We ran r²SCAN0 on C$_{6}$H$_{18}$Cr$_{2}$N$_{12}$ [R-3] (under uniaxial strain of -0.8% in the [1-100] direction) and found that its theoretical bandgap energy is 6.06 eV. We ran MACE-MPA-0 (machine-learned potential) on Rh$_{3}$Zn$_{2}$ [R-3m] and found that its V/N is 14.1 Å^3/atom. We ran DFT-r2SCAN on BaGa$_{4}$O$_{7}$ [Pmn2$_{1}$] and found that its formation energy per atom is -2.30 eV per atom. We ran DFT-PBEsol on ZrHg$_{2}$Sb [I-4m2] ((001) in-plane biaxial strain of -1.6%) and found that its DOS near E$_{F}$ (about ±0.2 eV) is 0.464 states/eV per atom, its Fermi-surface average of v$_{F}$ is 4.711 10⁵ m/s, its energy relative to the unstrained structure is 5.968 meV per atom and its mean biaxial stress (tension positive) is -2.918 GPa. When ordered Cd$_{0.75}$Mg$_{0.25}$S$_{0.5}$Se$_{0.5}$ [R-3m] is calculated with MACE-MPA-0 (machine-learned potential), the C$_{44}$ is 30.05 GPa, the VRH Poisson's ratio is 0.297, the polycrystalline longitudinal elastic wave velocity v$_{l}$ is 4.337 km/s, the transverse elastic wave velocity in the polycrystal is 2.331 km/s and the Θ$_{D}$ (elastic) is 278.3 K. We ran DFT-r2SCAN on Nb$_{2}$C [P-3m1] ((10-10) in-plane biaxial strain of +0.75%) and found that its V/N is 14.3 Å^3/atom. We ran DFT-r2SCAN on MnPtNiGa [F-43m] (pressure: 4 GPa) and found that its DOS near E$_{F}$ (about ±0.2 eV) is 0.585 states/eV per atom, its Fermi-surface average of v$_{F}$ is 5.140 10⁵ m/s, its spin polarization around the Fermi energy is -41.59 % and its maximum local spin moment is 3.825 μ_B. When MgK$_{2}$SnS$_{4}$ [P-42m] is calculated with DFT (LDA), the V/N is 28.6 Å^3/atom. When HfZrS3Te [P3m1] is calculated with RPA@r²SCAN, the formation energy per atom is -1.57 eV per atom. When C5FeO5 [C2/c] is calculated with DFT-PBEsol, the theoretical bandgap energy is 3.59 eV. When SnSe$_{2}$ [Pbca] is calculated with DFT-PBEsol, the density is 5.413 g/cm³, the average nearest-neighbor distance ⟨d$_{NN}$⟩ is 2.585 Å, the cell parameter a is 6.787 Å, the unit-cell parameter b is 7.009 Å, the lattice constant c is 7.136 Å and the ⟨d$_{NN}$⟩ (Sn site, 6-fold coordination) is 2.965 Å. In the lab, SnSe2 (trigonal, P-3m1) shows a density of 6.01 g/cm³. When ZrTaW [Imma] is calculated with PET-OMAD-S (machine-learned potential), the bulk modulus is 170 GPa. We ran MACE-MPA-0 (machine-learned potential) on Pb$_{4}$SO$_{7}$ [R3] and found that its formation energy per atom is -0.80 eV per atom. In experiments on Pb4SO7 (phase not stated), the formation enthalpy is -388.8 kcal/mol, or -1.405 eV/atom (298 K). We ran HSE03 on GdPd$_{2}$Si$_{2}$ [I4/mmm] (under uniaxial strain of -1.5% in the [001] direction) and found that its theoretical bandgap energy is 0.00 eV. We ran SCAN on Pb$_{2}$B$_{2}$SiO$_{7}$ [P-42$_{1}$m] (remark: doubtful: it includes the strain energy of another functional's geometry) and found that its formation energy per atom is -2.30 eV per atom. When Cs2TlAlCl6 [Fm-3m] (+1.5% biaxial strain in the (111) plane, other dimensions held) is calculated with PET-OMat-S+D3(BJ) (machine-learned potential), the energy relative to the unstrained structure is 2.012 meV per atom and the mean biaxial stress (tension positive) is 0.669 GPa. When CuCo$_{3}$Au$_{3}$In$_{3}$ [P3m1] is calculated with DFT-PBEsol, the magnetization M is 0.24 μ_B/atom. When Ru$_{3}$Ag$_{2}$Co$_{7}$ [P3m1] is calculated with DFT-PBEsol, the DOS near E$_{F}$ (about ±0.4 eV) is 1.020 states/eV per atom, the spin polarization around the Fermi energy is -28.49 % and the maximum local spin moment is 1.670 μ_B. We ran MS0 on TiSn$_{2}$O$_{6}$ [P-31c] (remark: doubtful: it includes the strain energy of another functional's geometry) and found that its formation energy per atom is -2.23 eV per atom. We ran DFT-PBEsol on Sn$_{2}$TiO$_{4}$ [P4$_{2}$/mbc] (under uniaxial strain of -3% in the [110] direction) and found that its electron effective mass m* is 1.36 m₀. When Mo15Sn2Se19 [R-3c] (-1% biaxial strain in the (0001) plane) is calculated with DFT-HSE06, the energy relative to the unstrained structure is 0.867 meV per atom and the mean biaxial stress (tension positive) is -0.610 GPa. When thortveitite (Sc2Si2O7) [C2/m] (at 10 GPa) is calculated with DFT-r2SCAN, the V/N is 11.0 Å^3/atom. Experimentally, Sc2Si2O7 (C2/m) at ambient pressure has a volume of 11.47 Å³/atom (diffraction). When InAl$_{2}$As$_{2}$Sb [Cm] is calculated with AM05, the electron effective mass m* is 0.07 m₀. We ran r²SCAN+SOC on Y$_{2}$TiN$_{3}$ [Cmmm] and found that its DOS near E$_{F}$ (about ±0.4 eV) is 0.286 states/eV per atom. We ran DFT-HSE06 on VO$_{2}$(R) (under uniaxial strain of +1.5% in the [110] direction) and found that its maximum local spin moment is 1.025 μ_B. When CaCuAsF [P4/nmm] (-1% uniaxial strain along [100]) is calculated with DFT-r2SCAN, the DOS near E$_{F}$ (about ±0.2 eV) is 0.336 states/eV per atom, the energy relative to the unstrained structure is 0.333 meV per atom and the σ (uniaxial, tension positive) is -0.866 GPa. We ran DFT (LDA) on Mg4HfZrFe2Rh8 [I4/mmm] and found that its theoretical bandgap energy is 0.00 eV. We ran GW (G₀W₀@r²SCAN) on NbVO5 [P4/nmm] (+2% uniaxial strain along [001]) and found that its theoretical bandgap energy is 3.27 eV. When C8H28F6N2O4V2 [P-1] (at 0.5 GPa) is calculated with rVV10, the lowest optical phonon frequency at Γ (imaginary shown as negative) is 45.74 cm-1. When Pt$_{4}$CuAl$_{3}$ [P2/m] is calculated with HSE03, the theoretical bandgap energy is 0.00 eV. When Pd2Pt4Ge3 [Amm2] (+2% uniaxial strain along [010]) is calculated with DFT-r2SCAN, the theoretical bandgap energy is 0.00 eV. When AgCu3Se2 [C2/m] is calculated with DFT-HSE06, the DOS near E$_{F}$ (about ±0.4 eV) is 0.052 states/eV per atom.